Simulation summary

| crystal | case | method | theoretical band gap [eV] | experiment |
|---|---|---|---|---|
| L21 Co2FeGa | (001) plane strained biaxially by +2.4% | mBEEF | 0.00 | unstrained Co2FeGa (Fm-3m): band gap 0 eV (metallic, no gap) |